{"formula": "antiperovskite Mn3ZnN", "sg": "Pm-3m", "xc": "r²SCAN", "bulk modulus K [GPa]": 131}
{"formula": "orthorhombic silicon diarsenide", "xc": "HSE06", "theoretical E_g^dir [eV]": 1.63, "theoretical band-gap energy (incl. SOC) [eV]": 1.49}
{"formula": "HoSbO4", "sg": "P-1", "case": "(001) surface", "xc": "r²SCAN", "remark": "4f levels left out", "IP [eV]": 5.83}
{"formula": "ordered ZnSe0.75S0.25", "sg": "P-43m", "case": "interstitial P atom (P_i)", "xc": "the study of a defect in DD-RSH-CAM (with r2SCAN's lattice and size correction)", "donor level below the CBM (DD-RSH-CAM) [eV]": 2.00, "acceptor charge transition level (CTL) of the defect above E_V in DD-RSH-CAM [eV]": 2.18, "depth of the deepest CTL from the closest band edge (DD-RSH-CAM functional) [eV]": 1.21}
{"formula": "HfGdGe", "sg": "P4/nmm", "xc": "r²SCAN", "volume per atom [A^3/atom]": 23.2}
{"formula": "Gd8InAl7O24", "sg": "P-1", "xc": "r²SCAN", "theoretical band-gap energy [eV]": 4.77}
{"formula": "La2MoO5", "sg": "P4/m", "xc": "r²SCAN", "shear elastic modulus [GPa]": 54, "E-modulus [GPa]": 144}
{"formula": "NbZn7Hg24Se32", "sg": "I-42m", "xc": "r2SCAN+rVV10", "volumetric mass density [g/cm^3]": 7.46, "ΔE vs. competing phases [meV/atom]": 56, "E_coh per atom [eV/atom]": 2.27, "electronic DOS g(E_F) [per eV per atom]": 0.05}
{"formula": "MgPd7Si2", "sg": "I4/mmm", "xc": "r²SCAN", "E_f [eV/atom]": -0.64}
{"formula": "CoFe6Si", "sg": "P4/mmm", "xc": "r2SCAN+rVV10", "E_f [eV/atom]": -0.16}
{"formula": "Ni4Ca3Ge4", "sg": "Immm", "xc": "r²SCAN", "volumetric mass density [g/cm^3]": 5.40, "ΔE vs. competing phases [meV/atom]": 27, "E_coh per atom [eV/atom]": 4.22, "electronic DOS g(E_F) [per eV per atom]": 0.54}
{"formula": "BaAg2SnS4", "sg": "I222", "xc": "HSE06", "E_f [eV/atom]": -0.90}
{"formula": "Nb13Rh3", "sg": "Amm2", "case": "interstitial He", "xc": "r²SCAN", "remark": "in a cell of 16 atoms", "E_b of one added He atom [eV]": -3.55, "relaxation volume of one He interstitial [Å3]": 6.6}
{"formula": "Zr4O(10-10) surface", "sg": "R-3", "xc": "GGA-PBEsol", "vacuum work function [eV]": 3.15}
{"formula": "CoBa3N3(10-11) surface", "sg": "P63/m", "xc": "r²SCAN", "specific surface energy [J/m^2]": 0.54}
{"formula": "Sc17HfB36", "sg": "R-3m", "case": "(10-11) surface", "xc": "r²SCAN", "specific surface energy [J/m^2]": 2.93}
{"formula": "ZnRu5V4", "sg": "R-3m", "xc": "r²SCAN", "remark": "the magnetic order is undecided", "total magnetic moment per atom [μB/atom]": 0.11}
{"formula": "SrAs2O6", "sg": "P-31m", "case": "neutral O vacancy", "xc": "r²SCAN", "vacancy-induced change in total magnetic moment [μ_B]": 0.00}
{"formula": "Sn3Rb2O7", "sg": "Pnma", "xc": "r2SCAN+rVV10", "volumetric mass density [g/cm^3]": 6.06, "ΔE vs. competing phases [meV/atom]": -44, "E_coh per atom [eV/atom]": 4.60}
{"formula": "Sc5Sb3", "sg": "P63/mcm", "xc": "r2SCAN+rVV10", "remark": "the magnetic order is undecided", "total magnetic moment per atom [μB/atom]": 0.16}
{"formula": "ZrHf5N5", "sg": "C2/m", "xc": "r2SCANh", "theoretical band-gap energy [eV]": 0.00}
{"formula": "Ga2CoFe5(2 0 1) surface", "sg": "Pbam", "xc": "r²SCAN", "specific surface energy [J/m^2]": 1.91}
{"formula": "magnesium oxide (MgO)", "case": "interstitial N atom (N_i)", "xc": "r2SCAN, against HSE06's band edges", "donor energy level below the bottom of the conduction band [eV]": 4.07, "acceptor CTL w.r.t. VBM [eV]": 3.94, "trap depth of the deepest defect level, relative to the nearest band edge [eV]": 2.60}
{"formula": "VAgP2Se6", "sg": "P1", "measured": "VAgP2Se6 (C2): saturation moment per atom = 0.15 μB (isothermal magnetization)", "xc": "r2SCAN+rVV10", "total magnetic moment per atom [μB/atom]": 0.20}
{"formula": "Na2AsS3", "sg": "C2/m", "xc": "HSE06", "theoretical band-gap energy [eV]": 3.08}
{"formula": "GeMoO4", "sg": "C2/m", "xc": "HSE06", "volume per atom [A^3/atom]": 10.1}
{"formula": "La2OC2N4", "sg": "C2/c", "xc": "derived from HSE06, and from the study of self-trapping (r2SCAN+rVV10, with the carrier's self-interaction removed), with any spin-orbit correction", "theoretical band gap (including any spin-orbit correction) minus the self-trapped hole level depth [eV]": 3.43}
{"formula": "RuMo2B2(1 1 0) surface", "sg": "Pnnm", "xc": "r²SCAN", "specific surface energy [J/m^2]": 3.04}
{"formula": "wurtzite cadmium sulfide(10-10) surface", "xc": "the study of adsorption in HSE06+D4 (starting from r2SCAN's structures)", "energy change on hydrogen adsorption using the HSE06 hybrid functional with Grimme's D4 dispersion [eV]": 1.13}
{"formula": "perovskite GaYO3", "xc": "r2SCAN+rVV10", "total magnetic moment per atom [μB/atom]": 0.00}
{"formula": "InMgCuTe3", "sg": "Cm", "case": "neutral missing Cu atom (V_Cu)", "xc": "r2SCAN+rVV10", "vacancy-induced change in total magnetic moment [μ_B]": 0.00}
{"formula": "alpha-quartz germanium dioxide", "xc": "r2SCAN+rVV10", "total magnetic moment per atom [μB/atom]": 0.00}